Simulation summary

| formula | symmetry | case | theory | remark | V/N [Å³ per atom] | lab value |
|---|---|---|---|---|---|---|
| β-cristobalite SiO2 | I-42d | - | LDA | - | 14.7 | SiO2 (P3221): volume = 13.03 Å³/atom (diffraction) |
| Al3Ga2PAs4 | Imm2 | - | GFN1-xTB (tight binding) | - | 22.3 | - |
| LuTlSSe | P-6m2 | - | optB88-vdW | doubtful: the cell isn't fully relaxed | 26.7 | - |
| ordered AlP0.25As0.75 | P3m1 | - | PBEsol | - | 22.2 | - |
| Cu2CrGaO4 | C2/m | - | PET-OMat-S (machine-learned potential) | - | 11.4 | - |
| Hf2PtS5Se | P3m1 | -1% axial strain in the [1-100] direction | rVV10 | - | 21.9 | - |
| InGa3PSb3 | P3m1 | +2% uniaxial strain along [0001] | PET-OMat-S (machine-learned potential) | - | 29.6 | - |
| WPt2Cu | P4/mmm | (100) biaxial strain, ε = +1.5% | rev-vdW-DF2 | - | 14.8 | - |
| CaCu4Bi2 | R-3m | - | HSE06 | - | 20.0 | - |
| V2MoCr | Cmmm | - | vdW-DF2 | - | 14.2 | - |
| KMgCuS2 | P2/c | - | HISS | - | 24.2 | - |
| Ir3Si | P4/mmm | - | HSE06 | - | 13.5 | - |
| HgInPTe | R3m | (10-10) biaxial strain, ε = +1.5% | PBEsol | - | 30.0 | - |
| HgZnSSe | Pmm2 | - | PBEsol+D3(BJ) | - | 22.8 | - |
| SrPtAuZn | R3m | - | MACE-MPA-0 (machine-learned potential) | - | 23.2 | - |
| zinc(II) iodide | P-3m1 | - | PET-MAD-S 1.6+D3(BJ) (machine-learned potential) | - | 31.5 | - |
| Hf3S3Se2Te | R3 | - | rVV10 | - | 25.4 | - |
| Mo4Rh | R-3m | - | MACE-MPA-0 (machine-learned potential) | - | 15.3 | - |
| Zr2AgAl3 | R-3m | - | HISS | - | 17.8 | - |
| Sr2Y2AgAuSe6 | Amm2 | - | r2SCAN | - | 25.7 | - |
| ZnRuAs | P4/nmm | - | MACE-MPA-0 (machine-learned potential) | - | 16.5 | - |
| CuHg2TlTe4 | Cm | - | HSE06 | - | 33.4 | - |
| MgLaMn2Al | I-4m2 | - | PBEsol | - | 18.8 | - |
| CsOsF6 | R-3m | - | r²SCAN+D3(BJ) | - | 18.2 | - |